Calculated properties

- Fe$_{4}$Ni [R-3m]: EAM (force field) bulk elastic modulus 162 GPa [experiment: Fe0.8Ni0.2 (alloy, ε (hcp), P63/mmc): bulk modulus 171.8 GPa (high-pressure phase, extrapolated to zero pressure, diamond-anvil XRD)]
- Ti3SeS2 [P-6m2], +1% uniaxial strain along [0001]: GFN1-xTB (tight binding) volume per atom 16.5 A^3/atom
- W3MoSe8 [P-6m2]: GFN1-xTB (tight binding) (remark: doubtful: it relaxed to a cell whose proportions differ from the given one's by over 8%) orientationally averaged effective hole mass (harmonic average) 0.797 m_e, G$_{H}$ 34.81 GPa, E$_{Hill}$ 85.29 GPa, c$_{11}$ 167.7 GPa, c$_{12}$ 24.02 GPa
- NbMnC [Pnc2], +2.4% uniaxial strain along [001]: DFT-PBEsol density of states N(E) averaged over approximately E$_{F}$ ± 0.4 eV 0.665 states/eV per atom, spin polarization near the Fermi level 17.77 %, maximum atom-resolved spin moment 1.644 μ_B, ΔE vs. the undeformed cell 4.448 meV per atom, σ (uniaxial, tension positive) 5.495 GPa
- CdZnTe2 [P3m1], +0.75% uniaxial strain along [11-20]: PET-MAD-S 1.6 (machine-learned potential) ΔE vs. the undeformed cell 0.213 meV per atom, σ (uniaxial, tension positive) 0.303 GPa
- Ge$_{4}$P$_{2}$BrCl, two-dimensional structure, +1.5% uniaxial strain in its plane, at right angles to a shortest lattice vector: DFT-PBEsol (remark: doubtful) conduction band minimum below the vacuum level 4.24 eV
- Ge$_{2}$BiSb$_{3}$Te$_{8}$ [Cm], -2.4% uniaxial strain along [100]: DFT-PBEsol cell length a 13.06 Å, lattice constant b 6.019 Å, c lattice constant 12.26 Å, ρ$_{calc}$ 6.547 g/cm³, average nearest-neighbor distance 2.817 Å, shortest Ge–neighbor distance in the first coordination shell 2.718 Å
- In8Te2Se5S, sheet, -1.5% uniaxial strain in its plane, at right angles to a shortest lattice vector: DFT-PBEsol theoretical direct gap E$_{g}$,dir 1.601 eV
- Sn3GeO8 [C2/m], -1.5% uniaxial strain along [100]: HSE06@PBE theoretical direct gap E$_{g}$,dir 2.329 eV
- CrWN$_{2}$ [P-6m2], -1.5% biaxial strain in the (0001) plane: r2SCAN+rVV10 density of states N(E) averaged over approximately E$_{F}$ ± 0.2 eV 0.662 states/eV per atom, average Fermi velocity 2.316 10⁵ m/s, spin polarization near the Fermi level 81.26 %, maximum atom-resolved spin moment 1.608 μ_B
- TaSbO$_{5}$ [P2/m]: DFT-PBEsol (remark: without LO-TO splitting) maximum zone-center phonon frequency (no LO-TO splitting) 980 cm-1
- ordered AlSe$_{0.75}$S$_{0.25}$ [P3m1]: PBE+D3(BJ) formation energy -0.71 eV/atom
- Pb$_{3}$Ti$_{2}$SnO$_{9}$ [Pm]: MACE-MPA-0 (machine-learned potential) volume per atom 14.7 A^3/atom
- WS$_{2}$ [P6$_{3}$/mmc]: LDA+SOC theoretical direct gap E$_{g}$,dir 1.605 eV [experiment: smallest direct gap 1.97 eV (spectroscopic ellipsometry)]
- Pd2Si [P-62m]: rev-vdW-DF2 density of states N(E) averaged over approximately E$_{F}$ ± 0.2 eV 0.233 states/eV per atom
- C15 YRh$_{2}$: PW91 theoretical energy band gap 0.00 eV